Calculated properties

DFT (PBEsol) predicts that WS3 [Pm-3m] (-1.2% biaxial strain in the (111) plane) (remark: without LO-TO splitting) has a highest optical phonon frequency at Γ of 400 cm^-1.
DFT (PBE) predicts that beta-molybdenum disilicide (remark: without LO-TO splitting) has a highest optical phonon frequency at Γ of 405 cm^-1. Experimentally, MoSi2 (I4/mmm) has a highest zone-centre phonon of 440 cm⁻¹ (Raman scattering).
DFT (PBEsol) predicts that Co3 Fe4 Pd1 [Im-3m, no. 229] (remark: without LO-TO splitting) has a highest optical phonon frequency at Γ of 326 cm^-1.
MACE-MPA-0+D3(BJ) (machine-learned potential) gives Li1 N2 Ta1 [R-3m, no. 166] (remark: without LO-TO splitting) a highest optical phonon frequency at Γ of 725 cm^-1.
PET-OMat-S (machine-learned potential) gives Mo1 O12 Te3 [Cmmm, no. 65] (remark: without LO-TO splitting) a highest optical phonon frequency at Γ of 874 cm^-1.
DFT (PBE) gives Nb1 Ru2 Ta1 [P4/mmm, no. 123] (remark: without LO-TO splitting) a highest optical phonon frequency at Γ of 199 cm^-1.
PW91 gives half-Heusler HfNiSi (remark: without LO-TO splitting) a highest optical phonon frequency at Γ of 307 cm^-1.
CHGNet 0.3.0 (machine-learned potential) gives In2 Mo1 O6 [P4₂/mnm, no. 136] (remark: without LO-TO splitting) a highest optical phonon frequency at Γ of 757 cm^-1.